Simulation summary

crystal, symmetry, system, functional, remark, calculated band gap [eV], experiment
BaMg2As2, P-3m1, on the lattice of BaMg2P2, PBE+D3(BJ), -, 1.2, -
orthorhombic BeGeCTe, "I2_12_12_1, no. 24", -1.6% uniaxial strain parallel to [100], DFT (PBEsol), -, 0.0, -
monoclinic ordered Sc0.5In0.5N, "Cm, no. 8", -, hybrid DFT (HSE06), -, 2.0, -
cubic NiCu7, "Fm-3m, no. 225", -0.8% isotropic strain within the (001) plane, DFT (PBEsol), -, 0.0, -
tetragonal TlAsGe2N4, "I-4, no. 82", -, SCAN, -, 0.0, -
CsCl-type AuTi, -, -, DFT (r2SCAN), -, 0.0, -
alpha-TiNBr, Pmmn, +1.5% biaxial strain in the (001) plane, HSEsol, -, 1.4, -
tetragonal Ni2PtPd, "P4mm, no. 99", -, vdW-DF, -, 0.0, -
orthorhombic Ag3InO2, "Cmme, no. 67", -, r²SCAN+D4, -, 0.0, -
trigonal BiSbTe3, "P3m1, no. 156", -, rev-vdW-DF2, doubtful: the gap is so narrow that the bands may be crossed or inverted, 0.1, -
monoclinic Mn2OSe, "C2, no. 5", constrained to the Cu2OSe lattice, DFT (r2SCAN), -, 0.0, -
rhombohedral Ga5InN6, "R3, no. 146", +0.8% isotropic strain within the (11-20) plane, DFT (PBE), -, 1.1, -
tetragonal RuTiSr2O6, "I4/m, no. 87", -1.5% uniaxial strain parallel to [001], DFT (PBE), -, 0.0, -
cubic MnS2, "Pa-3, no. 205", -, DFT (PBE), -, 0.0, -
trigonal InAgAu3, "P3m1, no. 156", -1% isotropic strain within the (0001) plane, DFT (LDA), -, 0.0, -
HfSiO4, I41/a, on the lattice of HfGeO4, DFT (PBE), doubtful, 4.6, unstrained HfSiO4 (amorphous): band gap = 6.0 eV
cubic ordered Si0.375Ge0.625, "P-43m, no. 215", -0.5% isotropic strain within the (001) plane, DFT (LDA), -, 0.4, -
trigonal ordered Ge0.375Si0.625, "P3m1, no. 156", -1% isotropic strain within the (0001) plane, GW (G0W0@PBE), -, 0.8, -
rhombohedral Al2GaInO6, "R3, no. 146", "(0001) biaxial strain, ε∥ = -3.6%, ε⊥ = 0", HSE06@PBE, -, 5.3, -
cubic MoZnSr2O6, "Fm-3m, no. 225", +1.5% isotropic strain within the (110) plane, PBE0@PBE, -, 4.7, "unstrained MoZnSr2O6 (I4/m): band gap = 2.7 eV (powder, diffuse reflectance)"
wurtzite AlAs, P63mc, +3% biaxial strain in the (0001) plane, DFT (PBE), -, 1.1, "unstrained AlAs (zinc blende, F-43m): band gap = 2.15 eV (300 K, indirect)"
cubic Na3SbO4, "P-43n, no. 218", "(111) biaxial strain, ε∥ = +2%, ε⊥ = 0", DFT (r2SCAN), -, 2.9, -
hexagonal WOSe, "P-6m2, no. 187", -3% uniaxial strain parallel to [0001], hybrid DFT (HSE06), "doubtful: the step to a band edge, which was taken from another method's bands, may not hold here", 0.0, -
tetragonal HfGeO4, "P-4m2, no. 115", -, HSE06@PBE, -, 2.4, -
monoclinic AuInS3, "C2/c, no. 15", -1.2% isotropic strain within the (100) plane, HSE06@PBE, -, 1.3, -
trigonal GaIn2As3, "P3m1, no. 156", constrained to the In2GaP3 lattice, DFT (PBEsol), doubtful: the gap is so narrow that the bands may be crossed or inverted, 0.1, -
FePtAuNi, Pmmm, at 8 GPa, DFT (PBE), -, 0.0, -
TaWMoSi6, Cm, +1.5% shear strain between [100] and [010], DFT (LDA), -, 0.0, -
orthorhombic ordered Hf0.2Ti0.8N, "Immm, no. 71", -, DFT (r2SCAN), -, 0.0, -
tetragonal SnMn3O, "P-4m2, no. 115", -, LAK, -, 0.0, -
trigonal In2AlGa3N6, "P31m, no. 157", +1.5% uniaxial strain parallel to [1-100], HSE06@PBE, -, 2.3, -
CsCl-type CsI, "Pm-3m, no. 221", -, GW (G0W0@LDA), -, 5.5, band gap = 6.37 eV